How well do first-principles methods describe BaLa2BeO5 (P21/c)?

Volume
- calculated, r2SCAN: 14.09 Å³/atom
- lab: 14.01 Å³/atom (diffraction)